Simulation summary

1. 1T-NiTe2 (P-3m1): PET-OMAD-S (machine-learned potential) average volume per atom 22 A^3/atom; vs experiment: volume = 22.94 Å³/atom (diffraction)
2. Ca₃NbO₄ (P2/c): SevenNet-l3i5 (machine-learned potential) (remark: without LO-TO splitting) highest phonon wavenumber at q = 0 (without LO–TO splitting) 544 1/cm
3. Ag₂AsBa₂P (P6̄m2): PET-MAD-S 1.6 (machine-learned potential) incompressibility 53 GPa
4. Al₂Ta₂Ti (P4/mbm): GGA-PBEsol (remark: without LO-TO splitting) highest phonon wavenumber at q = 0 (without LO–TO splitting) 476 1/cm
5. KCuS (P-6m2): revTPSS average volume per atom 22 A^3/atom
6. W4MoC5 (Amm2): AM05 calculated band gap 0.0 eV
7. HfZrGe2O8 (Cm): GGA-PBEsol incompressibility 183 GPa
8. AsCaMnPRh (Imm2): PET-OMat-S (machine-learned potential) average volume per atom 17 A^3/atom